Within DFT (PBEsol), CdBeSSe in #156 is found to have a calculated min. direct gap of 0.853 eV.
Within MACE-MPA-0 (machine-learned potential), Ti3Fe3Ir3InGa2 in #44 is found to have a transverse acoustic velocity v_T in polycrystalline form of 2.539 km s⁻¹ and a θ_D from elastic constants of 349.8 K.
W2Ru3Ir3 in #38 was studied in SCAN+rVV10, where its atomic volume equals 13.8 Å^3/atom.
Ca2La2Zn in #63 was studied in vdW-DF3-opt1, where its electronic density of states near the Fermi level (within about 0.4 eV) equals 1.201 states/eV per atom and its Ca4Zn–La4Zn mixing energy (I4/mmm endmembers as reference) equals 51.21 meV atom⁻¹.
Within r2SCAN meta-GGA, tetragonal barium dioxide in #139 (remark: doubtful: two programs disagree under PBEsol) is found to have a birefringence (n_e − n_o) of 0.070.
La6As2SbBi3 in #12 (at 3 GPa) was studied in r2SCAN meta-GGA, where its longest center-to-vertex distance in the La coordination polyhedron equals 3.281 Å and its relative volume change equals -4.686 %.
ScZn2SbSO5 in #1 was studied in AM05, where its calculated energy gap equals 1.63 eV.
Within DFT (PBEsol), PtPdNi2Si2 in #99 (-1.6% uniaxial strain along [001]) is found to have a bulk resistivity at room temperature of 10.6 μΩ-cm.
Within vdW-DF, MgSbO2F in #11 (-2% uniaxial strain along [001]) is found to have an atomic volume of 15.1 Å^3/atom.
Within HSE06 hybrid DFT, Sc4Al3GaO12 in #2 is found to have an atomic volume of 9.4 Å^3/atom.
Within r2SCAN+D3(BJ), NaH2I in #11 is found to have an atomic volume of 23.4 Å^3/atom.
Within r2SCAN meta-GGA, ZnMoN2 in #194 (+1.5% biaxial strain in the (10-10) plane) is found to have a frequency of the lowest Γ-point optical mode (negative values denote imaginary frequencies) of 54.69 cm^-1.
ScCoNi2B2 in #66 was studied in MACE-MPA-0 (machine-learned potential), where its θ_D from elastic constants equals 657.8 K.
Within r2SCAN meta-GGA, ordered In0.25Al0.75N in #156 (at 4 GPa) is found to have a frequency of the lowest Γ-point optical mode (negative values denote imaginary frequencies) of 96.89 cm^-1, a directionally averaged lattice thermal conductivity κ_L at room temperature of 105.0 W/(m·K), a 300 K lattice thermal conductivity (LTC) transverse to the c axis of 137.5 W/(m·K), a κ_L,c(300 K) of 39.76 W/(m·K) and a direction-averaged lattice contribution to the thermal conductivity at room temperature with every element isotopically pure of 105.6 W/(m·K).
Within PET-OMat-S+D3(BJ) (machine-learned potential), BFCl2 in #63 (at 6 GPa) (remark: without LO-TO splitting) is found to have a highest-frequency Γ mode without LO–TO splitting of 1224 cm^-1.
CdAgGaSe2S in P1 was studied in PET-OMat-S (machine-learned potential), where its Voigt–Reuss–Hill shear modulus equals 16.77 GPa, its modulus of elasticity (Hill average) equals 45.17 GPa, its ν_VRH equals 0.346, its v_L (polycrystal) equals 3.734 km s⁻¹, its transverse acoustic velocity v_T in polycrystalline form equals 1.810 km s⁻¹ and its θ_D from elastic constants equals 204.5 K.
CsAlTe2 in I4/mcm was studied in DFT (PBEsol) (remark: without LO-TO splitting), where its highest-frequency Γ mode without LO–TO splitting equals 336 cm^-1.
hexagonal-diamond germanium was studied in PET-MAD-S 1.6 (machine-learned potential), where its atomic volume equals 23.0 Å^3/atom. In experiments on Ge (Fd-3m), the volume is 22.63 Å³/atom (298 K, diffraction).
Ge2TeSe4S2 in #5 was studied in rVV10, where its electronic density of states near the Fermi level (within about 0.2 eV) equals 0.181 states/eV per atom.
Within DFT (PBEsol), strontium nitride hydride (Sr2NH) in #164 is found to have an enthalpy of formation of -0.66 eV per atom.
Ta2CSi in #31 was studied in r2SCAN+SOC, where its electronic density of states near the Fermi level (within about 0.2 eV) equals 0.304 states/eV per atom.
Within MN15-L, In3AlP3As in #160 (on the lattice of In3AlP3Sb) is found to have a calculated min. direct gap of 1.287 eV.
ordered Cd0.25Zn0.75O in #115 was studied in MACE-MPA-0+D3(BJ) (machine-learned potential), where its single-crystal elastic constant C44 equals 43.75 GPa, its ν_VRH equals 0.385, its v_L (polycrystal) equals 5.242 km s⁻¹, its transverse acoustic velocity v_T in polycrystalline form equals 2.265 km s⁻¹ and its θ_D from elastic constants equals 322.8 K.
HgZn4S4Se in #160 was studied in DFT (PBEsol), where its single-crystal elastic constant C33 equals 137.8 GPa, its single-crystal elastic constant C44 equals 22.90 GPa, its ν_VRH equals 0.325, its v_L (polycrystal) equals 4.484 km s⁻¹, its transverse acoustic velocity v_T in polycrystalline form equals 2.281 km s⁻¹ and its θ_D from elastic constants equals 276.4 K.
Within Stillinger-Weber (force field), ordered Hg0.6Zn0.4Te in #119 (+2.4% uniaxial strain along [001], other dimensions held) is found to have a frequency of the lowest Γ-point optical mode (negative values denote imaginary frequencies) of 31.67 cm^-1.
trimagnesium dinitride (Mg3N2) in #167 (-1% uniaxial strain along [0001]) was studied in PET-MAD-S 1.6+D3(BJ) (machine-learned potential), where its atomic volume equals 11.7 Å^3/atom.
Y4Se3OF4 in #107 was studied in r2SCAN meta-GGA (remark: doubtful), where its directionally averaged hole effective mass (harmonic mean) equals 2.468 m_0.
Within DFT (PBEsol), La2Lu4CuAg in #107 is found to have an incompressibility of 50 GPa.
Mn3PtAs in P-4m2 was studied in DFT (PBEsol), where its electronic density of states near the Fermi level (within about 0.4 eV) equals 0.765 states/eV per atom and its Γ-point frequency of the computational cell's topmost phonon branch equals 306.5 cm^-1.
Cs2O8IBr in #119 was studied in r2SCAN meta-GGA (remark: without LO-TO splitting), where its highest-frequency Γ mode without LO–TO splitting equals 891 cm^-1.
Ca3Ag2Cu in #65 was studied in DFT (PBEsol), where its bulk resistivity at room temperature equals 12.1 μΩ-cm.
LiYTe2 in R-3m was studied in r2SCAN meta-GGA, where its directionally averaged hole effective mass (harmonic mean) equals 0.415 m_0.